Simulation summary

r²SCAN+rVV10 run on WMo2STe3Se2 (Cm, No. 8), (001) plane strained biaxially by +3%, remaining dimensions unchanged (remark: without LO-TO splitting) finished: maximum zone-center phonon frequency (no LO-TO splitting) = 362 1/cm
r²SCANh run on CaAl2Si2-type BaCd2As2 (P-3m1, No. 164), P = 0.5 GPa finished: calculated band-gap energy = 1.2 eV [experimental value: BaCd2As2 (P-3m1) at ambient pressure: band gap = 0.73 eV (powder, photoluminescence)]